ordered Sc0.4In0.4Al0.2N (R-3m) / MACE-MPA-0 (machine-learned potential) / shear modulus (Hill average): 111.0 GPa / Young's modulus (Hill average): 280.7 GPa / elastic constant C11: 366.1 GPa / elastic constant C12: 143.1 GPa / elastic constant C13: 92.20 GPa / elastic constant C33: 399.6 GPa
Ga2AgLiTe4 (I-4), +2.4% uniaxial strain along [110] / PET-OMat-S (machine-learned potential) / energy relative to the unstrained cell: 2.058 meV/atom / uniaxial stress, positive in tension: 0.840 GPa
MgScCo4 (F-43m) / OFR2 (remark: doubtful: it includes the strain energy of another functional's geometry) / energy of formation: -0.2 eV/atom
Pd3Au4 (I4/mmm) / PBEsol (remark: without LO-TO splitting) / top optical phonon: 199 cm-1
CO2 (carbon dioxide) (R-3c), at 3 GPa / HSE06+D3(BJ) / calculated band gap: 8.7 eV
AgY2RbS4 (P-6m2) / r²SCAN / energy of formation: -1.9 eV/atom
KRb2TeH (P4/mmm), +3% uniaxial strain along [100], other dimensions held / HSE06 / calculated band gap: 3.2 eV
Hf2C (P-3m1) / BEEF-vdW / lowest optical phonon at the zone centre (negative if imaginary): 126.0 cm⁻¹
Fe2As2O7 (C2/m) / PBEsol / longitudinal speed of sound in a polycrystal: 6.168 km/s / transverse speed of sound in a polycrystal: 2.710 km/s / elastic Debye temperature: 398.7 K
InAu3Zr4 (P4/mmm) / SevenNet-0 (machine-learned potential) / energy of formation: -0.4 eV/atom
ordered Mg0.2Hg0.6Zn0.2Te (R3m) / PET-OMAD-S (machine-learned potential) / lowest optical phonon at the zone centre (negative if imaginary): 12.59 cm⁻¹
ordered In0.75Ga0.25Se (R3m) / rVV10 / volume: 29 Å³/atom
InB3Sb4 (Cm) / r²SCAN / energy of formation: 0.4 eV/atom
quaternary Heusler SnNiCoMn, -1% biaxial strain in the (001) plane / r²SCAN / density of states within about 0.2 eV of the Fermi level: 0.254 states/eV per atom / mean Fermi velocity: 7.042 10⁵ m/s / spin polarisation near the Fermi level: 21.25 % / largest spin moment on one atom: 3.863 μB / energy relative to the unstrained cell: 1.658 meV/atom / mean in-plane stress, positive in tension: -1.946 GPa
Sn2CdAs2 (R-3m) / LDA / volume: 23 Å³/atom
HfTiB4 (P6/mmm) / HSE06 / calculated band gap: 0.0 eV
ordered Mg0.2Cd0.8O (I-4), -0.75% uniaxial strain along [001] / HSE06 / lowest optical phonon at the zone centre (negative if imaginary): 87.27 cm⁻¹
Ni2ZrSi2 (I4/mmm) / HSE06 / volume: 13 Å³/atom; vs experiment: volume 13.61 Å³/atom (diffraction)
Hf2Mn3Ir (R-3m), -3% biaxial strain in the (11-20) plane / HSE06 (remark: not the ground state; doubtful) / energy relative to the unstrained cell: 29.90 meV/atom / mean in-plane stress, positive in tension: -9.972 GPa
Ga4Al3Sb7 (R3m) / HISS / calculated band gap: 1.4 eV
PtFe2 (Cmmm), on the lattice of Fe2Co / PBEsol / net moment: 1.6 μB/atom
rutile TiO2 (P42/mnm) / LDA / mean electronic relative permittivity: 8.097 / long-wavelength refractive index (mean over directions): 2.845 / birefringence (extraordinary less ordinary index): 0.262; vs experiment: electronic permittivity 6.34 (average over crystal directions), refractive index 2.75 (rutile, visible light), size of the birefringence 0.287 (rutile, mean value)
tetragonal IrV, +3.6% shear strain between [110] and [001] / r²SCAN / density of states within about 0.2 eV of the Fermi level: 1.035 states/eV per atom / mean Fermi velocity: 4.545 10⁵ m/s / energy relative to the unstrained cell: 8.885 meV/atom / shear stress: 5.686 GPa
TiZrSi (I4/mmm) / r²SCAN (remark: without LO-TO splitting) / top optical phonon: 339 cm-1